Crystal, Symmetry, System, Theory, Remark, Result, expt.
PtLu₃TeI₂, R3m, -, optB86b-vdW, -, atomic volume 29.3 Å^3/atom, -
AgLaSi, P-62m, -, DFT-r2SCAN, -, ΔHf -0.56 eV per atom, -
GaScTeO₆, P312, -, DFT-r2SCAN, -, theoretical density 5.58 g/cm3; energy relative to the most stable decomposition products 24 meV atom⁻¹; cohesive energy Ec 5.07 eV per atom, -
Ruddlesden–Popper TiYNaO₄, P-42₁m, -, DFT-r2SCAN, -, calculated minimum vertical gap between the valence and conduction bands 3.03 eV, -
PtNiSb₂, P-3m1, -, DFT-r2SCAN, -, magnetization M 0.00 μB per atom, -
AlBaSiH, P3m1, -, DFT-HSE06, -, calculated bandgap 1.19 eV, -
BiNdOS₂, P4/nmm, -, DFT-r2SCAN, -, theoretical density 6.38 g/cm3; energy relative to the most stable decomposition products 16 meV atom⁻¹, -
RuReCsP₂, I-4m2, (001) facet, DFT-PBE, -, γ_surf 0.26 J m⁻², -
IrTh, Cmcm, -, DFT-PBE, -, calculated bandgap 0.00 eV, "band gap = 0 eV (CrB type, oC8, a metal, no gap)"
"GaAs containing 10^19.4 Be atoms/cm³, grown at 950 °C and anion richness 0.5 (0 = anion-poor, 1 = anion-rich)", -, -, HSE (33% exact exchange) defect and phase energies in mass action, -, log10 of the solid solubility limit in atoms/cm³ 20.22; supersaturation of the dopant -0.411 eV, -
ThTe, Pm-3m, (210) surface, DFT-PBE, -, γ_surf 0.92 J m⁻², -
AuPt, Pm, -, DFT-PBE, -, calculated bandgap 0.00 eV, "Au0.5Pt0.5 (alloy): band gap = 0 eV (metallic, no gap)"
SrScSn, I4/mmm, -, DFT-r2SCAN, -, theoretical density 4.45 g/cm3; energy relative to the most stable decomposition products 19 meV atom⁻¹; cohesive energy Ec 3.72 eV per atom; D(EF) 0.20 per eV per atom, -
"GaIn3As4 on Ga3InAs4 at +0.8% strain, cation first", -, -, HSE06 with PBE spin-orbit shift and PBE potential alignment, positive if it keeps its carrier in the second material, valence band offset -0.0969 eV; conduction band discontinuity -0.167 eV, -
ThP, Fm-3m, (100) surface, DFT-r2SCAN, -, dissociative adsorption barrier of gas-phase H₂ (r2SCAN) 1.05 eV; kinetic barrier to dissociation of surface-bound H₂ with the r2SCAN meta-GGA 1.19 eV; r2SCAN saddle-point energy for H₂ dissociation 1.05 eV; H₂ adsorption energy ΔE_ads in the molecular state from r2SCAN -0.14 eV; r2SCAN dissociative adsorption energy of H₂ (adjacent fragments) 0.74 eV, -
brannerite-type ZnV2O6, C2/m, -, r²SCAN+U, -, atomic volume 11.1 Å^3/atom, ZnV2O6 (C2): volume = 11.07 Å³/atom (diffraction)
Sr₃H₁₀B₂F₂, C2/m, -, "PBEsol ΔSCF, scaled to measurement", -, "E_abs(Ce³⁺, lowest 4f→5d) 1.82 eV; Ce³⁺ 5d–4f emission energy 1.39 eV", -
Ag₃LaO₆, C2/m, -, r²SCAN+rVV10, -, theoretical density 6.50 g/cm3; cohesive energy Ec 4.12 eV per atom, -
BaRaO₂, Pmmn, -, DFT-HSE06, -, calculated bandgap 3.15 eV, -
LiGdOSe, P4/nmm, -, DFT-r2SCAN, -, ΔHf -2.61 eV per atom, -
KLaBe4N4, I4/mcm, "neutral N vacancy, N-rich", DFT-r2SCAN, -, formation energy E_f 4.56 eV, -
thallium(III) oxychloride, Pmmn, -, HSE06+D3, -, calculated minimum vertical gap between the valence and conduction bands 2.35 eV; theoretical density 6.99 g/cm3; energy relative to the most stable decomposition products 50 meV atom⁻¹, -
Li3OI, Cmcm, -, r²SCAN+D4, -, atomic volume 16.3 Å^3/atom, -
TiHf₂SeS₅, R-3m, -, DFT-r2SCAN, -, magnetization M 0.00 μB per atom, -